Computed values

At the GGA-PBEsol level, ordered Sn$_{0.5}$Ge$_{0.3}$Si$_{0.2}$ (space group No. 160) shows a calculated band gap of 0.00 eV.
At the HSE level, MgTiAu2Si2 (space group P-6m2) (on the lattice of MgScAu2Si2) shows a calculated band gap of 0.00 eV.
At the PBEsol+D3 level, GaAlAsSb (space group No. 25) shows a calculated band gap of 0.23 eV.
At the TM level, Sr2SiF8 (space group C2/m) (+3% uniaxial strain along [001]) shows a calculated band gap of 6.48 eV.
Experiment gives Si0.5Ge0.5 (alloy, amorphous) an optical gap of 1.45 eV (film, hydrogenated a-Si,Ge:H, about 50 at.% Ge, glow discharge, Tauc plot). At the TASK level, SiGe (space group P4322) (+1.2% uniaxial strain along [001]) shows a calculated band gap of 0.94 eV.
According to HSE, SrW$_{2}$Si$_{2}$C (space group No. 123) has a calculated band gap of 0.00 eV.
In the lab, unstrained V2O5 (Pmmn) shows a band gap of 2.1 eV. At the HSE level, shcherbinaite (V$_{2}$O$_{5}$) (+3% biaxial (100) strain at constant perpendicular cell length) shows a calculated band gap of 3.50 eV.
At the HSE level, NbAu$_{4}$ intermetallic (space group No. 87) (-1.6% axial strain in the [001] direction) shows a calculated band gap of 0.00 eV.
According to RS-DDH, MgZnSe2 (space group Pmn21) has a calculated band gap of 3.25 eV.
At the GGA-PBEsol level, Hf2MoCN2 (space group Imm2) shows a calculated band gap of 0.00 eV.
At the GGA-PBEsol level, the scandium hafnium indium carbide Sc$_{2}$HfInC (space group No. 123) (+1.5% axial strain in the [110] direction) shows a calculated band gap of 0.00 eV.
According to HSE, AgCu$_{2}$AsSe$_{4}$ (space group No. 31) has a calculated band gap of 0.40 eV.
According to HISS, Sn$_{2}$AsS (space group No. 166) (-3.6% strain along [11$\bar{2}$0], no Poisson relaxation) has a calculated band gap of 0.00 eV.
Measurements on Ti2Co (Fd-3m) at ambient pressure find a band gap of 0 eV (a metal, no gap). According to HSE, Ti$_{2}$Co intermetallic (space group No. 139) (P = 8 GPa) has a calculated band gap of 0.00 eV.
As measured, PtO2 (P-3m1) has a band gap of 1.3 eV (film, optical). According to DD-r²SCANH, alpha-PtO$_{2}$ (space group No. 164) has a calculated band gap of 2.76 eV.
At the B3LYP level, the tin mercury sulfide SnHgS$_{2}$ (space group No. 156) shows a calculated band gap of 1.19 eV.
At the HISS level, Sc$_{6}$Pd$_{3}$LiAg$_{2}$ intermetallic (space group No. 71) shows a calculated band gap of 0.00 eV.
According to r²SCAN+D3(BJ), Li$_{3}$In intermetallic (space group No. 225) (P = 3 GPa) has a calculated band gap of 0.00 eV.
At the HISS level, In2Ga2STe3 (space group P3m1) (-1.5% biaxial strain in the (0001) plane) shows a calculated band gap of 1.47 eV.
According to HSE, ordered PbGe$_{0.5}$Sn$_{0.5}$ (space group No. 25) (P = 1.5 GPa) has a calculated band gap of 0.00 eV.
According to MS1, MgPtSn (space group F-43m) has a calculated band gap of 0.00 eV.
At the DD-r²SCANH level, Pb4CdSTe4 (space group R-3m) (+1.6% biaxial strain in the (0001) plane) shows a calculated band gap of 1.02 eV.
According to optB88-vdW, SrLaPSe (space group R3m) has a calculated band gap of 1.02 eV.
When MgGeN2 (Pna21) is measured, the band gap is 4.28 eV (film, optical transmittance). At the HSE level, MgGeN$_{2}$ (space group No. 156) (-1% axial strain in the [0001] direction) shows a calculated band gap of 1.48 eV.